{"compound": "Mg₂Ni₇", "space_group": "C2/m", "method": "GGA-PBEsol", "calculated band gap [eV]": 0.00}
{"compound": "Ho₂Th", "space_group": "Immm", "method": "r²SCAN", "ratio of the density of states at the Fermi level to its mean on the emptier side": 1.209, "mean density of states on the emptier side [per eV per atom]": 1.20}
{"compound": "scheelite-type CaZnF₄", "method": "r²SCAN", "bulk modulus [GPa]": 78}
{"compound": "SbSe₂", "space_group": "C2/m", "method": "HSE06, with r2SCAN's spin-orbit correction", "calculated band gap in the cell [eV]": 1.11}
{"compound": "Tl₂BiSbTe₄", "space_group": "P2/m", "method": "the RPA on the bulk modulus (on r2SCAN's orbitals)", "bulk modulus by the RPA [GPa]": 34.9}
{"compound": "ScSbTe₃", "space_group": "R3m", "method": "diffusion Monte Carlo on cohesion (with LDA's fixed nodes)", "cohesive energy by diffusion Monte Carlo [eV per atom]": 3.531}
{"compound": "Ba₃N₂", "space_group": "R3̄c", "method": "r²SCAN", "net moment [μB per atom]": 0.00}
{"compound": "(114) Ni₇AlAs₂ surface", "space_group": "I4/mmm", "system": "nonmagnetic calculation", "method": "r²SCAN", "work function [eV]": 4.86}
{"compound": "Co₂SiO₄", "space_group": "Imma", "method": "PBEsol+DMFT at 600 K, paramagnetic", "largest instantaneous local moment along one axis by DMFT [μB]": 2.90, "paramagnet's largest lasting local moment along one axis by DMFT [μB]": 2.88, "gap of the paramagnet by DMFT [eV]": 4.14}
{"compound": "(110) double perovskite Cs₂NaYCl₆ surface", "method": "r2SCAN+rVV10", "ionization potential [eV]": 7.19}
{"compound": "LiFeAlH₆", "space_group": "R3", "system": "reaction: emptying_H2", "method": "the RPA on a reaction (on r2SCAN's orbitals)", "mean energy to give off all its H2 by the RPA [eV per molecule]": -0.11}
{"compound": "Ba₂CoO₄", "space_group": "Pnma", "method": "r2SCAN+U", "volume [Å³ per atom]": 16.8, "lab value": "volume = 16.52 Å³/atom (diffraction)"}
{"compound": "LiPtH₃", "space_group": "Pm3̄m", "method": "r²SCAN", "net moment [μB per atom]": 0.00}
{"compound": "monoclinic Nb₆C₅", "method": "r²SCAN", "net moment [μB per atom]": 0.00}
{"compound": "Sr₃Co₂O₆", "space_group": "C2/m", "method": "HSE", "Young's modulus in HSE06 [GPa]": 140, "shear modulus in HSE06 [GPa]": 54, "bulk modulus in HSE06 [GPa]": 112, "Young's modulus over density [GPa cm³/g]": 26.4}
{"compound": "Ca3GeN3", "space_group": "R-3", "method": "HSE", "calculated band gap [eV]": 1.26}